Calculated properties

According to anisotropic Eliashberg theory in PBEsol, the Tc-Mn-Os compound TcMn6Os [P-6m2, #187] has a Tc (aniso. Eliashberg) of 10.9 K.
According to r²SCAN+U, cobalt ruthenium oxide (CoRuO4) [I4_1md, #109] has a D_calc of 6.49 g/cm3, an E_hull (compound itself excluded from the hull) of 37 meV per atom and a density of states at the Fermi level of 0.40 per eV per atom.
At the r2SCAN level, hafnium oxide (HfO2) [P2_1/m, #11] (treated as non-magnetic) shows a calculated smallest direct gap of 5.47 eV. When HfO2 (monoclinic, P21/c) is measured, the smallest direct gap is 5.61 eV (powder, 300 K, diffuse reflectance).
According to r²SCAN+U, mercury nickel titanium oxide (HgNiTi2O6) [R-3, #148] has a ΔEf of -2.28 eV/atom.
At the r2SCAN level, the La-Ag-In compound LaAg5In2 [C2/m, #12] shows a mean atomic volume of 21.3 Å³/atom.
At the r2SCAN level, hafnium tin nitride (HfSnN2) [R3m, #160] shows a magnetic moment per atom of 0.00 μB per atom.
According to r2SCAN, copper zinc oxide (CuZn3O3) [P4/nmm, #129] has a mean atomic volume of 11.6 Å³/atom.
According to r²SCAN+U, potassium iron oxide (KFeO2) [Pbca, #61] has a bulk modulus K of 58 GPa.